[RPBE] SnIrMn (space group F-43m): μ_spin(Mn) = 3.64 Bohr magnetons
[r²SCAN] Mn4Nb2O9 (space group P-3c1): μ_spin(Mn) = 4.10 Bohr magnetons [expt.: ordered moment = 5 μB (trigonal, for Mn, 4.2 K)]
[r²SCANh] Heusler InMnCu2: μ_spin(Mn) = 4.18 Bohr magnetons
[BLYP] spinel Cr2MnS4 (space group Fd-3m): μ_spin(Mn) = 3.94 Bohr magnetons, μ_spin(Cr) = 2.60 Bohr magnetons [expt.: ordered moment = 4.7 μB (for Mn, at 4.2 K, by neutron diffraction), ordered moment = 3 μB (powder, for Cr, 4.2 K, neutron diffraction)]
[optB88-vdW] Mn7SiO12 (space group I41/acd): μ_spin(Mn) = 3.88 Bohr magnetons
[optB86b-vdW] AlB2-type MnB2 (space group P6/mmm): μ_spin(Mn) = 2.20 Bohr magnetons [expt.: ordered moment = 2.6 μB (for Mn, 77 K)]
[HSEsol] Ru2MnGe (space group Fm-3m): μ_spin(Mn) = 3.70 Bohr magnetons [expt.: ordered moment = 3.8 μB (for Mn, neutron diffraction)]
[r²SCANh] MnBaF4 (space group Cmc21): μ_spin(Mn) = 4.20 Bohr magnetons [expt.: ordered moment = 4.8 μB (for Mn, neutron diffraction)]
[revPBE] ZnMn2As2 (space group P-3m1): μ_spin(Mn) = 3.08 Bohr magnetons
[B3LYP] hexagonal Mn5Si3 (space group P63/mcm): μ_spin(Mn) = 3.50 Bohr magnetons [expt.: ordered moment = 2.3 μB (for Mn, the largest of the sites' moments)]
[r²SCAN+D3] alpha-MnMoO4 (space group C2/m) (remark: D3 may have made this false): μ_spin(Mn) = 4.05 Bohr magnetons
[OFR2] MnPt (space group P4/mmm): μ_spin(Mn) = 3.75 Bohr magnetons [expt.: ordered moment = 4.3 μB (for Mn, atomically ordered)]
[revTPSS] BaMn2P2 (space group I4/mmm): μ_spin(Mn) = 3.03 Bohr magnetons [expt.: ordered moment = 4.2 μB (for Mn, give or take 0.1, at a low temperature)]
[r²SCANh] Mn5Si3O12 (space group Ia-3d): μ_spin(Mn) = 4.38 Bohr magnetons
[optB86b-vdW] MnSO4 (space group Cmcm): μ_spin(Mn) = 4.11 Bohr magnetons [expt.: ordered moment = 4.8 μB (orthorhombic, for Mn, 4.2 K)]
[HSE06+D3] MnBr2 (space group P-3m1) (remark: D3 may have made this false): μ_spin(Mn) = 4.54 Bohr magnetons [expt.: ordered moment = 5 μB (CdI2 type, for Mn)]